Computed values

Within SevenNet-0 (machine-learned potential), Sc4SnSiS2 (space group #119) is found to have a min. optical phonon freq. at Γ (imag. as negative) of 11.84 cm^-1.

Within LDA, Co2Au10InSn3 (space group #8) (FM ordering) is found to have a magnetization M of 0.13 μ_B/atom.

Sr2CoGe (space group #160) was studied in PBEsol (remark: doubtful), where its avg. Fermi velocity vF equals 2.600 10⁵ m/s.

Within LDA, Al2TeS4 (space group #12) (shear strain of +4.5% between the [010] and [100] directions) is found to have a me* of 0.38 m₀.

In3Ga2As2Sb3 (space group #8) was studied in r²SCAN, where its mean atomic volume equals 29.9 Å3/atom.

Rb2Cu2STe (space group Amm2) was studied in HSE06, where its mean atomic volume equals 35.4 Å3/atom.

Within PBEsol, Zr8Rh2FeNi (space group #90) (under biaxial strain of -0.75% in the (001) plane) is found to have a calculated energy band gap of 0.00 eV.

Within mTASK, Hf2Zr2S7Se (space group #156) ([0001] axis strained by +2%, remaining dimensions unchanged) is found to have a mh* (harmonic average over directions) of 0.369 m₀.

Within PBEsol, CeFeO3 (space group R-3c) (remark: doubtful) is found to have a formation enthalpy of -2.39 eV per atom.

Within r2SCAN+rVV10, GeSb6S10 (space group #166) (at 1 GPa) is found to have a mean atomic volume of 23.2 Å3/atom.

Within PBEsol, Sr2HfPtO6 (space group #12) (remark: doubtful) is found to have a me* of 0.48 m₀.

fct CoPt (under biaxial strain of -1.5% in the (001) plane) was studied in OFR2, where its mean atomic volume equals 12.8 Å3/atom. As measured, unstrained CoPt (P4/mmm) has a volume of 13.34 Å³/atom (diffraction).

MnTiVO4 (space group #8) was studied in PBEsol (remark: not the ground state), where its O-site bond distance averaged over the first neighbor shell equals 2.083 Å.

MnSn6 (space group Cmcm) (at 1 GPa) was studied in PBEsol+DMFT, where its calculated energy band gap equals 0.00 eV.

Within r²SCAN, Pb4AsSbBr2 (space group #10) is found to have a formation enthalpy of -0.53 eV per atom.

Co3PtNi2 (space group #10) was studied in PBEsol, where its electronic density of states near the Fermi level (within about 0.2 eV) equals 1.136 states/eV per atom, its spin polarisation of the electronic states near the Fermi level equals -69.20 %, its isotropic shear modulus μ (Hill approximation) equals 121.4 GPa, its aggregate Young's modulus Y (VRH) equals 311.3 GPa, its largest single-site spin moment (m_max) equals 1.767 μB and its Poisson's ratio (Hill) equals 0.282.

Within r2SCAN+SOC, NaCu3ZrSe2S2 (space group #35) is found to have a mean atomic volume of 22.0 Å3/atom.

C6H16Al2Cl4N2 (space group #2) was studied in rVV10, where its mean atomic volume equals 11.1 Å3/atom.

N (nitrogen) (space group #71) (at 1.5 GPa) was studied in HSE06+D3 (remark: doubtful: two programs disagree under rev-vdW-DF2), where its lattice constant a equals 3.420 Å, its lattice parameter b equals 4.415 Å, its c equals 4.619 Å and its relative change in volume ΔV/V0 equals -18.05 %.

SO2 (space group P21) (at 1 GPa) was studied in HSE06+D3, where its largest O–ligand distance in the first coordination shell equals 1.424 Å and its relative change in volume ΔV/V0 equals -11.25 %.

Within LDA, C4H6N2Te2Ge (space group #59) (remark: doubtful: it includes the strain energy of another functional's geometry) is found to have a formation enthalpy of 0.15 eV per atom.

Within LDA, CeAu2Ga2 (space group I4/mmm) is found to have a calculated energy band gap of 0.00 eV.

Within EAM (force field), Ti5Pd (space group #123) (+1.6% uniaxial strain parallel to [001]) is found to have a mean atomic volume of 17.5 Å3/atom.

Within r²SCAN, ordered Hg0.4Cd0.6Te (space group #160) is found to have a mean atomic volume of 35.4 Å3/atom.